First-principles data

Calculations on hexagonal MoCoSi (space group No. 189) with MACE-MPA-0 (machine-learned potential) (remark: without LO-TO splitting) yield an ω_max(Γ) of 396 cm-1.

Calculations on alpha-quartz silicon(IV) oxide with DFT-PBEsol (remark: without LO-TO splitting) yield an ω_max(Γ) of 1140 cm-1. In the lab, SiO2 (P3221) shows a highest zone-centre phonon of 1157 cm⁻¹ (1.5 K, infrared reflectivity fit).

With DFT-PBE, we obtain for α-BIBO (+0.75% (100) biaxial strain) (remark: without LO-TO splitting) an ω_max(Γ) of 1439 cm-1. Measurements on unstrained BiB3O6 (C2) find a highest zone-centre phonon of 1484 cm⁻¹ (single crystal, 300 K, polarized infrared reflectivity).

With PET-OMat-S (machine-learned potential), we obtain for α-nickel sulphide (+2.4% biaxial strain in (11-20), no Poisson relaxation) (remark: without LO-TO splitting) an ω_max(Γ) of 242 cm-1. Experimentally, unstrained NiS (R3m) has a highest zone-centre phonon of 370 cm⁻¹ (Raman).

With MACE-MPA-0+D3(BJ) (machine-learned potential), we obtain for trigonal lanthanum yttrium sulfide (space group No. 156) (+1% uniaxial deformation along [11-20], cell otherwise fixed) (remark: without LO-TO splitting) an ω_max(Γ) of 282 cm-1.

With DFT (LDA), we obtain for hexagonal cadmium monosulfide (space group No. 186) (in the CdSe lattice) (remark: without LO-TO splitting) an ω_max(Γ) of 253 cm-1. In the lab, CdS (F-43m) shows a highest zone-centre phonon of 246 cm⁻¹ (film, 4.1 nm, 100 K, in situ resonant Raman).

With GFN1-xTB (tight binding), we obtain for a freestanding sheet of MoSSe (remark: without LO-TO splitting) an ω_max(Γ) of 377 cm-1.

With DFT-r2SCAN, we obtain for zinc-blende SiGe (space group F-43m) (remark: without LO-TO splitting) an ω_max(Γ) of 415 cm-1. As measured, Si0.5Ge0.5 (diamond-type random alloy, Fd-3m) has a highest zone-centre phonon of 490 cm⁻¹ (film, 300 K, Raman scattering).